First-principles data

Q: What does r²SCAN give for Co substituting for Au (next to 4 Ag, 2 Au and 6 Zn) in Au5Ag2Zn5 [C2/m] (1 in 15) (remark: doubtful)?
A: The density of states within about 0.4 eV of the Fermi level is 0.278 states/eV per atom.

Q: What does r²SCAN give for LaMnGe [P4/nmm, #129] (remark: doubtful: it relaxed to a cell whose proportions differ from the given one's by over 8%)?
A: The density of states within about 0.4 eV of the Fermi level is 0.592 states/eV per atom, the spin polarisation near the Fermi level is -46.15 % and the largest spin moment on one atom is 4.044 μB.
Measurements on LaMnGe (P4/nmm) find an ordered moment of 3.58 μB (for Mn, 2 K, neutron powder diffraction).

Q: What does GGA-PBEsol give for Al substituting for Ti in ilmenite NiTiO3 [R-3] (1 in 8) (remark: not the ground state)?
A: The calculated widest gap near the Fermi level is 0.678 eV and the calculated gap between filled and empty levels is 0.000 eV.

Q: What does HISS give for LaAl3O6 [C2/c, #15]?
A: The calculated band gap is 6.66 eV.

Q: What does GGA-PBEsol give for ordered Sr0.5Ca0.5CuP [P-3m1, #164]?
A: The formation energy is -0.88 eV per atom.

Task: estimate the vdW-DF-cx result for a Hf atom occupying a Sc lattice site in Sc2PBi [R-3m, #166] (1 of 14 replaced) (remark: doubtful: it includes the strain energy of another functional's geometry).
Answer: substitution energy 0.72 eV

Task: estimate the optB88-vdW result for CrB-type MnB.
Answer: density of states within about 0.4 eV of the Fermi level 0.636 states/eV per atom, spin polarisation near the Fermi level 23.25 % and largest spin moment on one atom 1.812 μB

Q: What does r2SCAN+SOC give for the neutral N interstitial in ordered LaZn2In0.5Ga1.5 [P-4m2, #115] (30-atom host supercell)?
A: The density of states within about 0.4 eV of the Fermi level is 0.293 states/eV per atom.

Q: What does PET-OMat-S (machine-learned potential) give for the (100) surface of SnGe4Si [I-4m2] (4.1 Å film, hydrogen-capped)?
A: The surface energy relative to the bulk and H2 molecules is 0.221 J/m².

Q: What does LDA give for a neutral Ge vacancy (site 1 of 4) in Cu2GeTe3 [P1, #1] (24-atom supercell, referenced to the pure elements)?
A: The formation energy is 0.69 eV.

Q: What does r²SCAN give for a neutral Zr vacancy (site 1 of 3) in Zr5CN4 [Immm, #71] (30-atom host supercell)?
A: The density of states within about 0.4 eV of the Fermi level is 0.241 states/eV per atom.

Q: What does GGA-PBEsol give for PtCo5Al6 [Cmmm, #65]?
A: The density of states within about 0.4 eV of the Fermi level is 0.501 states/eV per atom, the spin polarisation near the Fermi level is 21.81 % and the largest spin moment on one atom is 0.339 μB.

Q: What does GGA-PBEsol give for Cd3In2GeO8 [P1]?
A: The lattice constant a is 3.375 Å, the lattice constant b is 6.222 Å and the lattice constant c is 9.204 Å.

Task: estimate the HSE result for SnTe3 [P4/nmm, #129] (remark: doubtful: it includes the strain energy of another functional's geometry).
Answer: formation energy -0.05 eV per atom

Q: What does r²SCAN give for a neutral Co vacancy in W2IrCo [P4/mmm, #123] (32-atom host supercell)?
A: The density of states within about 0.4 eV of the Fermi level is 0.589 states/eV per atom.

Q: What does GGA-PBEsol give for a Bi atom occupying a Se lattice site (next to 3 Cr and 1 Cu) in CuInCr4Se8 [I-4m2, #119] (1 of 16 replaced)?
A: The lattice constant a is 7.462 Å, the lattice constant c is 10.51 Å, the mean distance from the doped site to its 4 nearest neighbours is 2.681 Å and the change in volume per atom is 1.097 %.

Task: estimate the r²SCAN result for FeRuPd6Ni4 [C2/m, #12].
Answer: bulk modulus 195 GPa

Q: What does GGA-PBEsol give for ordered Ga0.6Al0.4As0.5P0.3Sb0.2 [C2, #5]?
A: The electron effective mass is 0.09 electron masses.

Q: What does r2SCAN+D3(BJ) give for 1T-VSe2 [P-3m1]?
A: The density of states within about 0.4 eV of the Fermi level is 0.581 states/eV per atom, the spin polarisation near the Fermi level is 78.59 % and the largest spin moment on one atom is 1.319 μB.

Q: What does TASK give for CdHg2STe2 [Cmc21, #36]?
A: The hole mass (harmonic mean over directions) is 0.155 m_e.

Q: What does r²SCAN give for the (110) face of LaIrAl2 [Cmcm, #63] (film thickness 7.8 Å)?
A: The mean distance to the nearest neighbour is 2.593 Å, the distance between the film's outermost nuclei is 6.104 Å and the shortest distance between two atoms is 2.489 Å.

Task: estimate the PBEsol+DMFT result for the (001) face of Hf2V2C3 [C2/m, #12] (film thickness 5.0 Å).
Answer: largest lasting moment of a d shell in the paramagnet 0.351 μB, largest instantaneous moment of a d shell 1.817 μB and mass enhancement of the quasiparticles 1.199

Q: What does optB88-vdW give for Sn substituting for Ge in CoNiGe4 [Fmmm] (1 in 16) (remark: doubtful: it includes the strain energy of another functional's geometry)?
A: The substitution energy is 0.22 eV.

Q: What does HSE06+D3 give for a neutral H vacancy (site 1 of 2) in Y2H2ClI3 [P3m1, #156] (32-atom host supercell)?
A: The mean outward shift of the defect site's first shell of neighbours is 0.052 Å and the largest shift of a host atom is 0.064 Å.